Simulation summary

Within r2SCAN+rVV10, at 0 K, by one route, gamma-silver sulfoiodide is found to have a spontaneous polarization of 13.1 μC cm⁻².
Ba2GeS4 (Pnma, #62) was studied in r2SCAN, of the electrons alone, at long wavelengths, where its refractive index anisotropy (Δn) equals 0.108 and its optical index n equals 2.222.
Within r2SCAN, 3R-molybdenum(IV) telluride (R3m, #160) is found to have a CBM effective mass of 0.57 mₑ.
Within r2SCAN, Y4PtZn3 (Im-3m) is found to have a fraction of incident solar radiation absorbed by a flat surface of 45 %, a −ε1/ε2 at 633 nm of 0.09, a R(633 nm) of 50 % and a luminous transmittance in daylight (10 nm film) of 34 %.
TiTaOs2 (Fm-3m, #225) was studied in r2SCAN, where its V/N equals 15.3 Å^3/atom.
Within Boltzmann equation in r2SCAN, delafossite CuRhO2 (R-3m) (temperature: 300) is found to have a r²SCAN-calculated mean κph at 300 K of 74.4 W m⁻¹ K⁻¹.
LaAu2Al2 (P4/nmm) was studied in PBEsol, where its resistivity of a square wire of width 8 nm at 300 K equals 35.5 μΩ-cm.
Within r2SCAN, BaTi2O5 (BT2) (C2, #5) is found to have a minimum principal converse piezoelectric coefficient d with the field along the polar axis of -4.5 pC/N, a highest piezoelectric coupling k² for thickness-shear vibration of 2.3 %, a max. clamped-film piezoelectric constant e31,f of 0.66 C/m2 and a (e31,f²/ε)_max of 1.7 GPa.
Within r2SCAN+rVV10, TlI-type thallium monobromide is found to have a magnetic moment of 0.00 μ_B/atom.
GeO2 (P-31m) was studied in r2SCAN, where its formation energy equals -1.69 eV/atom. When GeO2 (phase not stated) is measured, the formation enthalpy is -128.6 kcal/mol (298 K).
Within r2SCAN+rVV10, CsBiTe4 (P4/nbm, #125) is found to have a V/N of 38.3 Å^3/atom.
Mo2BTeSe4 (P-3m1, #164) was studied in r2SCAN+D4, where its V/N equals 20.9 Å^3/atom.
Within r2SCAN, ScMgRhPt (P4_2/mmc, #131) is found to have a Drude plasma frequency calculated with r2SCAN of 4.68 eV, a line resistivity at 8 nm linewidth and 300 K (square cross-section, r2SCAN) of 8.2 μΩ-cm, a ρph(77 K) from Ziman's formula with r2SCAN of 1.26 μΩ-cm, a r2SCAN phonon-limited TCR at 300 K of 0.36 % per K, an electron mean free time in the Drude model at 300 K of 29.0 fs and a resistivity ratio of the least conductive to the most conductive direction at the r2SCAN level of 1.77.
antiperovskite potassium auride oxide was studied in DD-r2SCANH with spin-orbit coupling, where its DD-r2SCANH minimum direct gap minus fundamental gap equals 0.07 eV.
Within r2SCAN, rhombohedral perovskite cesium trichlorogermanate is found to have a density ρ of 3.20 g/cm3, an E_compound − E_competing phases of -25 meV/atom and a cohesive energy (E_coh) of 3.23 eV/atom. When CsGeCl3 (hexagonal) is measured, the density is 3.15 g/cm³ (298 K).
Within PBEsol, BaPd2Bi2 (P4/nmm, #129) is found to have a magnetic moment of 0.00 μ_B/atom.
Within r2SCAN, SrIn2P2 (P6_3/mmc, #194) is found to have a V/N of 26.4 Å^3/atom. When it is measured, the volume is 25.86 Å³/atom (90 K, diffraction).
Within HSE06, KTlCl4 (I4_1/a, #88) is found to have a calculated minimum vertical gap between the valence and conduction bands of 3.51 eV.
Within r2SCAN+rVV10, rhombohedral perovskite cesium tribromogermanate is found to have a shear elastic modulus of 9.8 GPa and a Young modulus of 23.9 GPa.
Within r2SCAN+rVV10, AgWO3(OH)·H2O (P2_1, #4) is found to have a magnetic moment of 0.00 μ_B/atom.
Mg3SiO (Pm-3m, #221) was studied in HSE06, where its magnetic moment equals 0.00 μ_B/atom.
Within the learned potential PET-MAD, at its own relaxed structure and not DFT's, BaPt3P (P4/nmm) is found to have a mean atomic volume of the MLFF-optimized structure of 19.42 Å^3/atom, a formation energy from a machine learning potential at its own optimized geometries of -0.866 eV/atom and a machine-learned force field energy above the hull of competing phases at MLFF-optimised geometries of 58 meV/atom.
Within PBEsol, PdAuSb2 (P-3m1, #164) is found to have a clean-limit coherence length of 1096 nm, a twice the first moment of the Eliashberg function α²F(ω) of 57 meV², an intrinsic London penetration depth of 38 nm and a logarithmic average phonon frequency ω_log of 8.1 meV.
Within r2SCAN+rVV10, K2MnAsCl (P4/nmm) is found to have a density ρ of 2.97 g/cm3, an E_compound − E_competing phases of 18 meV/atom and a cohesive energy (E_coh) of 3.24 eV/atom.